DFT results

r²SCAN+rVV10 run on Hf2TiS3Se3 in R3 finished: lowest optical phonon at the zone centre (negative if imaginary) = 59.37 cm⁻¹
M05-2X run on Zn6Te5S in Cm, (001) biaxial strain, ε_∥ = +2%, ε_⊥ = 0 finished: computed smallest direct gap = 4.071 eV
PBEsol run on C11b Ti2Pd finished: formation energy = -0.47 eV/atom
PET-MAD-S 1.6 (machine-learned potential) run on Pt4AuCu in P4/mmm finished: formation energy = -0.04 eV/atom
PBEsol+D3(BJ) run on CaCuGa3 in F222 finished: volume = 17.1 Å³/atom
PBEsol run on wurtzite magnesium telluride (remark: doubtful: two programs disagree under PBEsol) finished: lattice thermal conductivity along the c axis at 300 K = 9.214 W/(m K)
HSE06 run on ScSbSe3 in P2_1/m finished: computed smallest direct gap = 1.438 eV
r2SCAN run on CaCdNH in P6_3mc (remark: without LO-TO splitting) finished: highest zone-center phonon frequency = 1416 cm-1
r2SCAN run on Ta3W5 in Im-3m (remark: without LO-TO splitting) finished: highest zone-center phonon frequency = 209 cm-1
HSE06 run on FeCo2Ga in Fm-3m, +1.6% biaxial strain in the (001) plane finished: computed band gap = 0.00 eV; vs lab value: unstrained FeCo2Ga (Fm-3m): band gap = 0 eV (metallic, no gap)
vdW-DF2 run on IrCuAl2 in P-6m2 finished: density of states within about 0.2 eV of the Fermi level = 0.531 states/eV per atom, mean Fermi velocity = 5.083 10⁵ m/s
PET-OMat-S (machine-learned potential) run on LaYCd2 in Fm-3m (remark: without LO-TO splitting) finished: highest zone-center phonon frequency = 113 cm-1
PBEsol run on TlAlPAs in P3m1 finished: elastic constant C44 = 24.02 GPa, Poisson's ratio (Hill average) = 0.296, longitudinal speed of sound in a polycrystal = 4.254 km/s, transverse speed of sound in a polycrystal = 2.290 km/s, elastic Debye temperature = 260.8 K
rVV10 run on ordered HfS0.5SeTe0.5 in P3m1 finished: formation energy = -1.24 eV/atom
rev-vdW-DF2 run on ScHfRh2 in Fm-3m finished: density of states within about 0.2 eV of the Fermi level = 0.770 states/eV per atom, mean Fermi velocity = 4.651 10⁵ m/s
PBEsol run on Ni8Ga in I4/mmm finished: formation energy = -0.13 eV/atom
PBEsol run on CaBiO2I in I4mm finished: volume = 20.8 Å³/atom
HSE12s run on Ru3Ga in Fm-3m finished: density of states within about 0.2 eV of the Fermi level = 0.546 states/eV per atom, spin polarisation near the Fermi level = 85.11 %, elastic constant C11 = 95.81 GPa, elastic constant C12 = 343.2 GPa, elastic constant C44 = 161.9 GPa, largest spin moment on one atom = 2.182 μB
MACE-MPA-0 (machine-learned potential) run on rock-salt cadmium sulfide, +0.5% (110) biaxial strain (remark: without LO-TO splitting) finished: highest zone-center phonon frequency = 124 cm-1; vs lab value: CdS (F-43m): highest zone-centre phonon = 246 cm⁻¹ (film, 4.1 nm, 100 K, in situ resonant Raman)
PBEsol run on RbCdSbBr3Cl3 in P1, -0.8% axial strain in the [100] direction (remark: without LO-TO splitting) finished: highest zone-center phonon frequency = 227 cm-1
PBEsol run on AuAs in Cmcm finished: volume = 21.2 Å³/atom
B3PW91 run on ordered Cs0.6Li0.4I in Imm2 finished: computed band gap = 5.06 eV
r2SCAN run on VGe2 in I4/mmm finished: bulk modulus = 146 GPa
WC run on HfNb2N in P4/nmm (remark: doubtful: it includes the strain energy of another functional's geometry) finished: formation energy = -1.02 eV/atom
Stillinger-Weber (force field) run on ordered ZnS0.5Te0.5 in R3m finished: lowest optical phonon at the zone centre (negative if imaginary) = 49.36 cm⁻¹
r2SCAN run on LiFeBr4 in I-4 finished: density = 3.348 g/cm³, mean distance to the nearest neighbour = 2.384 Å, lattice constant a = 5.906 Å, lattice constant c = 10.87 Å, mean distance from the Br site to its 2 nearest neighbours = 2.449 Å
AM05+SOC run on Ni3Sn4 in C2/m finished: computed band gap = 0.00 eV; vs lab value: band gap = 0 eV (metallic, no gap)
MEAM (force field) run on CoMn3Ni4 in P4/mmm, +1.6% axial strain in the [110] direction (remark: not the ground state) finished: volume = 11.6 Å³/atom
HSE06 run on LiNbO3-type ZnSnO3 in R3c finished: volume = 11.3 Å³/atom
r²SCAN+D3(BJ) run on InGeS3 in C2/m, (001) biaxial strain, ε_∥ = -3%, ε_⊥ = 0 finished: energy relative to the unstrained cell = 16.03 meV/atom, mean in-plane stress, positive in tension = -4.091 GPa
PBEsol run on YSc2InN in P4/mmm, +1.5% axial strain along [110] at fixed cross-section (remark: without LO-TO splitting) finished: highest zone-center phonon frequency = 480 cm-1
HSE06 run on LiRhS2 in P-3m1 finished: lattice constant a = 3.542 Å, lattice constant c = 5.725 Å, density = 4.643 g/cm³, mean distance to the nearest neighbour = 2.441 Å, mean distance from Li to its 8 nearest neighbours = 2.685 Å